We ran DFT-LDA on In3P2As [P3m1] and found that its volume is 26 Å³/atom.

When orthorhombic ordered Cd0.8Hg0.2Te0.6Se0.4 [Imm2] is calculated with DFT (PBEsol), the volume is 32 Å³/atom.

We ran DFT (PBEsol) on ZnBi [Pbca] and found that its volume is 26 Å³/atom. Experimentally, ZnBi (P63mc) has a volume of 33.44 Å³/atom (diffraction).

We ran DFT-LDA on trigonal ordered K2.5Na0.5Sb [P3m1] and found that its volume is 38 Å³/atom.

We ran DFT (PBEsol) on orthorhombic MoP2 [Cmc21] and found that its volume is 14 Å³/atom.

We ran DFT (PBEsol) on orthorhombic ordered Hf0.5Ti0.5SnO4 [Imm2] and found that its volume is 12 Å³/atom.

We ran PBE+D3(BJ) on rhombohedral WSSe [R3m] and found that its volume is 19 Å³/atom.

We ran rVV10 on Sn2GeSb6S3Te9 [Cm] and found that its volume is 32 Å³/atom.

We ran DFT (r2SCAN) on TiNb2N3 [Cmcm] and found that its volume is 10 Å³/atom.

We ran EAM (force field) on Au3Cu [Pm-3m] and found that its volume is 15 Å³/atom. Measurements on it find a volume of 17.07 Å³/atom (diffraction).

When monoclinic ordered Ga0.75Al0.25P0.75As0.25 [Cm] is calculated with GFN1-xTB (tight binding), the volume is 22 Å³/atom.

When orthorhombic ordered Ti0.4Zr0.6N [Immm] is calculated with DFT (PBEsol), the volume is 11 Å³/atom.

We ran DFT (PBE) on tetragonal LiCoO2 [P4/mmm] and found that its volume is 8 Å³/atom. In experiments on LiCoO2 (R-3m), the volume is 8.04 Å³/atom (298 K, diffraction).

When orthorhombic CsRbSnIBr5 [Imm2] is calculated with DFT (PBEsol), the volume is 36 Å³/atom.

We ran CHGNet 0.3.0 (machine-learned potential) on monoclinic ZrO2 and found that its volume is 12 Å³/atom. When it is measured, the volume is 11.70 Å³/atom (diffraction).

When Zn6Ga2AlBN8 [P1] is calculated with PET-OMAD-S+D3(BJ) (machine-learned potential), the volume is 13 Å³/atom.

We ran PET-OMat-S (machine-learned potential) on monoclinic Sr2LaTaAs4 [C2/m] and found that its volume is 27 Å³/atom.

We ran DFT (PBEsol) on orthorhombic Al3As2Sb [Imm2] and found that its volume is 25 Å³/atom.

We ran LAK on cubic Li3GdAg4 [Im-3m] and found that its volume is 21 Å³/atom.

We ran PET-MAD-S 1.6 (machine-learned potential) on monoclinic SiC [Pm] and found that its volume is 11 Å³/atom. In experiments on SiC (51-layer polytype, R3m), the volume is 10.34 Å³/atom (diffraction).

When C54 TiSi2 [Fddd] is calculated with DFT (PBEsol), the volume is 14 Å³/atom. In experiments on TiSi2 (Fddd), the volume is 14.14 Å³/atom (diffraction).

When monoclinic ordered ZnGa0.5Al0.5InO4 [C2/m] is calculated with DFT (PBE), the volume is 12 Å³/atom.

We ran PET-OMAD-S (machine-learned potential) on cubic LiCd [Fd-3m] and found that its volume is 18 Å³/atom.

When monoclinic TiSiGe [P2/c] is calculated with DFT (PBEsol), the volume is 15 Å³/atom.

We ran PBE+D3(BJ) on trigonal TiSSe [P3m1] and found that its volume is 19 Å³/atom.

We ran RPBE on Mg3ZnTe4 [P-43m] and found that its volume is 34 Å³/atom.

We ran PBE+D3(BJ) on Pt3SSe5 [R3] and found that its volume is 19 Å³/atom.

When monoclinic Na3Li3CdBr8 [C2/m] is calculated with SevenNet-l3i5+D3(BJ) (machine-learned potential), the volume is 24 Å³/atom.

We ran EAM (force field) on cubic Fe3Cu [Pm-3m] and found that its volume is 12 Å³/atom.

When rhombohedral ordered In0.6Al0.4P0.4As0.6 [R3m] is calculated with SevenNet-l3i5+D3(BJ) (machine-learned potential), the volume is 25 Å³/atom.

We ran DFT (PBE) on rhombohedral ordered Al0.25Ga0.75H3 [R-3m] (remark: doubtful) and found that its volume is 12 Å³/atom.

We ran GFN1-xTB (tight binding) on monoclinic ordered AlP0.75Sb0.25 [Cm] and found that its volume is 22 Å³/atom.